Task: estimate the PBE result for BaIrAl4Si2 (P4/mmm, #123).
Answer: energy above the lowest-energy combination of other phases -41 meV/atom

Task: estimate the r2SCAN result for ScTiCr2B6 (Amm2) (no spin).
Answer: volume per atom 9 Å³ per atom

Q: What does r2SCAN give for Zn2Al2TaN5 (Cmc2_1, #36)?
A: The magnetization M is 0.0 μB/atom.

Q: What does r²SCAN+U give for Cs3CoO4 (C2/m, #12)?
A: The volume per atom is 24 Å³ per atom.

Q: What does r2SCAN give for SrPd2Si2 (I4/mmm, #139)?
A: The volume per atom is 19 Å³ per atom.

Q: What does r²SCAN+rVV10 give for CsAgCl2 (Amm2, #38)?
A: The calculated VBM–CBM gap is 3.1 eV.
When CsAgCl2 (Cmcm) is measured, the optical gap is 4.17 eV (powder, UV-vis spectrum).

Q: What does r2SCAN give for Rb2AlF5 (P4/mmm)?
A: The crystal density is 3.37 g cm⁻³, the energy above the lowest-energy combination of other phases is -7 meV/atom and the cohesive energy (E_coh) is 4.70 eV/atom.

Task: estimate the PBE result for KLiAlF5 (Cmcm, #63).
Answer: magnetization M 0.0 μB/atom

Task: estimate the r²SCAN+rVV10 result for ordered KW1.5Mo1.5Te3 (P2_1/m, #11).
Answer: crystal density 5.29 g cm⁻³, energy above the lowest-energy combination of other phases 101 meV/atom and cohesive energy (E_coh) 4.67 eV/atom

Q: What does PBE give for Ni9Al7 (Pm-3m, #221) (no spin)?
A: The bulk modulus K is 165 GPa.

Q: What does r2SCAN give for La3Pd3Bi2Sb (Cmc21) (no spin)?
A: The volume per atom is 26 Å³ per atom.

Task: estimate the HSE06 result for LiAlS2 (lithium aluminum disulfide) (P4_12_12, #92).
Answer: calculated minimum direct band gap 5.04 eV